DFT results

| formula | space group | case | method | remark | result | experimental value |
|---|---|---|---|---|---|---|
| LiLa2FeO6 | R-3, no. 148 | silver replacing iron, on 1 of 4 sublattice sites | DD-r²SCANH | not the ground state | calculated widest band gap in the vicinity of the Fermi level 2.454 eV; calculated electronic gap between occupied and empty levels 2.454 eV; total magnetization of the cell 9 μ_B; highest spin moment of any atom 2.676 μ_B | - |
| Pb6SnS7 | Immm, no. 71 | neutral tin-on-lead antisite defect (site 3 of 3), supercell size: 28 atoms | HSE06 | - | calculated widest band gap in the vicinity of the Fermi level 0.543 eV; calculated electronic gap between occupied and empty levels 0.543 eV | - |
| InBiTe2 | R3m, no. 160 | thallium replacing indium, on 1 of 7 sublattice sites | r²SCAN | - | calculated widest band gap in the vicinity of the Fermi level 0.521 eV; calculated electronic gap between occupied and empty levels 0.521 eV | - |
| monoclinic ZnMoO4 | - | zirconium replacing molybdenum, on 1 of 4 sublattice sites | r²SCAN | - | calculated widest band gap in the vicinity of the Fermi level 2.660 eV; calculated electronic gap between occupied and empty levels 0.000 eV | undoped ZnMoO4 (wolframite, P2/c): band gap = 3.22 eV |
| Rb2KMnF6 | I4/m, no. 87 | - | HSE06 | doubtful | calculated widest band gap in the vicinity of the Fermi level 3.745 eV | - |
| Cd2InSbO6 | R3, no. 146 | lithium replacing cadmium (3-fold site), on 1 of 6 sublattice sites | r²SCAN | doubtful: the moment doesn't fit the electron count, so bands are partly filled on this k-mesh | calculated widest band gap in the vicinity of the Fermi level 1.607 eV; calculated electronic gap between occupied and empty levels 0.000 eV | - |
| In7GaSe6S2 | P1, no. 1 | neutral vacancy on the selenium sublattice (site 3 of 6), supercell size: 32 atoms | HISS | - | calculated widest band gap in the vicinity of the Fermi level 1.037 eV; calculated electronic gap between occupied and empty levels 1.037 eV | - |
| In5GaSe4S2 | P3m1, no. 156 | chlorine replacing sulfur (site 2 of 2), on 1 of 6 sublattice sites | HSE06+D3(BJ) | - | calculated widest band gap in the vicinity of the Fermi level 1.083 eV; calculated electronic gap between occupied and empty levels 0.000 eV | - |
| Zn2CrAl3O8 | R-3m, no. 166 | neutral zinc-on-aluminum antisite defect, supercell size: 28 atoms | r²SCAN | - | calculated widest band gap in the vicinity of the Fermi level 2.466 eV; calculated electronic gap between occupied and empty levels 0.000 eV | - |
| Hg3STe2 | C2, no. 5 | - | vdW-DF2 | - | calculated widest band gap in the vicinity of the Fermi level 0.820 eV; calculated electronic gap between occupied and empty levels 0.820 eV | - |
| In4AlPAs4 | I-4m2 | Sn substituting for In (next to 2 As and 2 P), 1 in 12 | HSE06 | - | calculated widest band gap in the vicinity of the Fermi level 0.701 eV; calculated electronic gap between occupied and empty levels 0.000 eV | - |
| Ruddlesden-Popper Sr2TiO4 | I4/mmm | As substituting for O (next to 1 Ti), 1 in 20 | mBEEF | doubtful | calculated widest band gap in the vicinity of the Fermi level 0.797 eV | undoped Sr2TiO4 (I4/mmm): band gap = 3.52 eV (powder, 295 K, diffuse reflectance) |
| CdSiP2 | I-42d | Ge substituting for Cd, 1 in 10 | DD-r²SCANH | - | calculated widest band gap in the vicinity of the Fermi level 0.913 eV; calculated electronic gap between occupied and empty levels 0.639 eV | undoped CdSiP2 (chalcopyrite, I-42d): band gap = 2.1 eV (300 K) |
| SrCaCr2O8 | I-4m2, no. 119 | - | PBEsol | - | calculated widest band gap in the vicinity of the Fermi level 2.363 eV; calculated electronic gap between occupied and empty levels 2.363 eV | - |
| MgCd2SSe2 | Immm | neutral Mg vacancy, 30-atom cell | r²SCAN | - | calculated widest band gap in the vicinity of the Fermi level 0.987 eV; calculated electronic gap between occupied and empty levels 0.000 eV | - |
| BaCuSi2P3 | P21/m, no. 11 | - | HSE06 | - | calculated widest band gap in the vicinity of the Fermi level 1.189 eV; calculated electronic gap between occupied and empty levels 1.189 eV | - |